At the HSE06@PBE level, Rb2TeO3 in C2/m, #12 (-1% biaxial strain in the (010) plane) shows a calculated smallest direct gap of 4.971 eV.

At the rev-vdW-DF2 level, ordered MoSe0.5Te1.5 in P3m1, #156 shows a calculated smallest direct gap of 0.845 eV.

At the PBE0@PBE level, beta-Sn3N4 shows a calculated smallest direct gap of 2.134 eV. As measured, Sn3N4 (Fd-3m) has a band gap of 1.6 eV (powder, soft X-ray absorption and emission spectroscopy).

At the HSE06@PBE level, ilmenite CdSnO3 in R-3, #148 shows a calculated smallest direct gap of 2.742 eV. Measurements on it find a band gap of 3.07 eV (ilmenite).